First-principles data

scandium gallium nitride Sc₂GaN₃ (I4/mmm, No. 139) / PBEsol / VRH shear modulus G 144.5 GPa / Young's modulus (Voigt–Reuss–Hill average) 352.7 GPa / C11 418.0 GPa / C12 69.47 GPa / C13 137.3 GPa
wurtzite InN (P6₃mc, No. 186) / PBEsol (remark: doubtful) / VRH shear modulus G 52.95 GPa / Young's modulus (Voigt–Reuss–Hill average) 140.6 GPa / C11 213.4 GPa / C12 108.5 GPa / C13 89.03 GPa / C33 222.2 GPa [measured: C12 104 GPa (wurtzite, 300 K); InN (P63mc): C11 225 GPa (film, grazing-incidence inelastic x-ray scattering), C13 108 GPa (film, grazing-incidence inelastic x-ray scattering), C33 265 GPa (film, grazing-incidence inelastic x-ray scattering)]
Ca2ZrTiO6 (P4/mmm), on the lattice of Pb2ZrTiO6 / PBEsol / VRH shear modulus G 87.19 GPa / Young's modulus (Voigt–Reuss–Hill average) 218.1 GPa / C11 259.7 GPa / C12 111.0 GPa / C13 70.88 GPa
TiMn2NbO8 (Cmmm) / PET-OMat-S (machine-learned potential) (remark: not the ground state) / VRH shear modulus G 91.02 GPa / Young's modulus (Voigt–Reuss–Hill average) 234.0 GPa / ν_VRH 0.285 / longitudinal wave velocity of the polycrystalline aggregate 7.979 km s⁻¹ / transverse sound velocity vt of the polycrystalline aggregate 4.374 km s⁻¹ / Debye temperature ΘD from the average sound velocity 652.5 K
GeO₂ (R32, No. 155) / LDA / VRH shear modulus G 21.08 GPa / Young's modulus (Voigt–Reuss–Hill average) 55.22 GPa / C11 60.30 GPa / C12 21.42 GPa / C13 44.05 GPa [measured: GeO2 (amorphous, vitreous): Young's modulus 43.3 GPa (298 K); GeO2 (rutile structure, P42/mnm): shear modulus 150.8 GPa (298 K, isotropic average)]
ScAuSTe (Pmm2, No. 25) / PBEsol / VRH shear modulus G 28.29 GPa / Young's modulus (Voigt–Reuss–Hill average) 70.01 GPa / ν_VRH 0.237 / longitudinal wave velocity of the polycrystalline aggregate 3.304 km s⁻¹ / transverse sound velocity vt of the polycrystalline aggregate 1.940 km s⁻¹ / Debye temperature ΘD from the average sound velocity 227.9 K
tin strontium hafnium oxide SnSrHf₂O₆ (Pmm2, No. 25) / MACE-MPA-0 (machine-learned potential) / VRH shear modulus G 65.23 GPa / Young's modulus (Voigt–Reuss–Hill average) 169.1 GPa / ν_VRH 0.296 / longitudinal wave velocity of the polycrystalline aggregate 5.456 km s⁻¹ / transverse sound velocity vt of the polycrystalline aggregate 2.937 km s⁻¹ / Debye temperature ΘD from the average sound velocity 400.6 K
Li3Zn (Fm-3m) / MACE-MPA-0 (machine-learned potential) / VRH shear modulus G 7.87 GPa / Young's modulus (Voigt–Reuss–Hill average) 20.72 GPa / C11 20.18 GPa / C12 18.15 GPa / C44 21.60 GPa / ν_VRH 0.317